Calculated properties

Formula, Symmetry, Case, Method, Remark, Average volume per atom [Å³ per atom], experiment
Nb2NiSb, No. 11, -, SG4, -, 16.9, -
TiMnFePt, No. 47, -1.2% uniaxial strain along [001], CHGNet 0.3.0 (machine-learned potential), -, 13.7, -
scandium(III) selenide, No. 70, -1.5% uniaxial strain along [001], MACE-MPA-0 (machine-learned potential), -, 24.3, -
Mg3HfTi2Cu6, No. 65, -, PBEsol, -, 15.1, -
MnPtAl, P63/mmc, -, r2SCAN, -, 14.9, -
Au7Al, No. 225, -, r2SCAN+SOC, -, 17.1, -
Ni4Cd3Al, I4/mmm, -, PBEsol, -, 13.8, -
Ni5GaP, No. 123, -0.8% biaxial strain in the (100) plane, r2SCAN, -, 11.2, -
Co2WAl2, No. 139, -, HSE06, doubtful, 13.9, -
C10H4F2O2S, No. 62, at 1.5 GPa, rVV10, -, 10.2, "C10H4F2O2S (Pnma) at ambient pressure: volume = 11.22 Å³/atom (120 K, diffraction)"
Tl2CrF6, No. 164, -, LDA, -, 13.8, -
ordered Cd0.2Hg0.2Zn0.6Se, No. 160, -, PBEsol, -, 24.8, -
ordered Ta0.5Nb1.5PtSi2, No. 8, -, PET-OMat-S (machine-learned potential), -, 15.6, -
TiSn, No. 139, -, PET-MAD-S 1.6 (machine-learned potential), -, 21.8, -
Pd3Au3In2, No. 47, -0.5% uniaxial strain along [001], r2SCAN, -, 17.1, -
ordered In0.75Al0.25Sb, No. 15, -, PBEsol, -, 26.2, -
ZnGaNO, No. 29, -1.5% uniaxial strain along [100], r2SCAN, -, 11.6, -
β-molybdenum disilicide, -, -1.5% uniaxial strain along [0001], SOGGA11, -, 13.5, unstrained MoSi2 (I4/mmm): volume = 13.42 Å³/atom (diffraction)
MgNi5, No. 65, -, SevenNet-0 (machine-learned potential), -, 11.6, -
LaScO2Se, Cmcm, +2.4% uniaxial strain along [100], PBEsol, -, 17.7, -
Al3As2Sb, No. 164, -, PET-OMat-S (machine-learned potential), -, 20.4, -
La2NiSnO6, No. 123, at 3 GPa, r2SCAN, -, 12.6, -
Li2HgSnS2Se2, No. 42, -, r2SCAN, -, 24.5, -
C4N5S3, No. 2, at 4.5 GPa, r2SCAN+D3(BJ), -, 11.6, "C4N5S3 (P21/c) at ambient pressure: volume = 13.66 Å³/atom (293 K, diffraction)"